trigonal ordered ZnS0.5Se0.5 [P3m1, #156] / revPBE / V/N 22.4 A^3/atom
α-GeTe [R3m, #160] / DFT-LDA / V/N 25.8 A^3/atom [experiment: GeTe (Fm-3m): volume = 26.81 Å³/atom (diffraction)]
rhombohedral Si2CGe [R3m, #160], +3% biaxial strain in the (0001) plane / GFN1-xTB (tight binding) / V/N 18.4 A^3/atom
B2 PdCa / DFT (PBE) / V/N 22.2 A^3/atom
monoclinic CoPdTi2Si4 [Pm, #6], at 3 GPa / r2SCAN meta-GGA / V/N 13.6 A^3/atom
trigonal HfSiC2 [P3m1, #156] / DFT (PBE) / V/N 13.4 A^3/atom
rhombohedral Nb3Hf4ZrN8 [R3m, #160], at 10 GPa / CHGNet 0.3.0 (machine-learned potential) / V/N 11.1 A^3/atom
cubic Li4Ag3NaS4 [P-43m, #215] / DFT (PBE) / V/N 18.5 A^3/atom
Si7C3 [R3m], +1.5% biaxial strain in the (0001) plane / DFT (PBE) / V/N 13.8 A^3/atom
B4 MgO / r2SCAN meta-GGA / V/N 11.7 A^3/atom [experiment: MgO (Fm-3m): volume = 9.34 Å³/atom (296 K, diffraction)]
antifluorite Na2Se [Fm-3m, #225], -1% biaxial strain in the (110) plane / DFT (PBEsol) / V/N 25.4 A^3/atom [experiment: unstrained Na2Se (Fm-3m): volume = 26.31 Å³/atom (diffraction)]
monoclinic ZnCdMgO3 [Cm, #8], +1% biaxial strain in the (001) plane / r2SCAN meta-GGA / V/N 13.4 A^3/atom